Compound, Symmetry, lab value, Theory, Remark, Cell volume per atom [A^3/atom]
Mn2Ti3O8, C2/m, -, r²SCAN, not the ground state, 11.2
cadmium zinc sulfide (Cd3Zn2S5), #8, -, r²SCAN, -, 22.9
Zr2NbSi2, P4/mbm, -, r²SCAN, -, 17.8
double perovskite Sr2CeIrO6, -, volume = 14.07 Å³/atom (diffraction), r²SCAN, doubtful, 14.1
HfTiSi4, Pmma, -, PET-OMat-S (machine-learned potential), -, 15.4
rubidium zinc phosphide (RbZnP), #194, -, GGA-PBEsol, -, 25.5
Ag4MnCoAl2S8, #5, -, MACE-MPA-0 (machine-learned potential), -, 21.4
LaYFe2CSi2, #8, -, HSE, -, 16.2
Co4CuAl5 intermetallic, #123, -, GGA-PBEsol, -, 11.6
strontium lanthanum tin oxide (SrLa2SnO6), #14, -, GGA-PBEsol, -, 15.4
TiPd2In intermetallic, #225, -, r²SCAN, -, 16.4
In2Ga2SSe3, Pm, -, r2SCAN+D3(BJ), -, 26.2
Ga6PAs5, #8, -, GFN1-xTB (tight binding), -, 23.8
TiNbV intermetallic, #129, -, PET-OMat-S (machine-learned potential), -, 16.4
Sc2Pt10SbAs, #139, -, GGA-PBEsol, -, 16.5
BaMn2Bi2 intermetallic, #11, -, r²SCAN, not the ground state, 29.9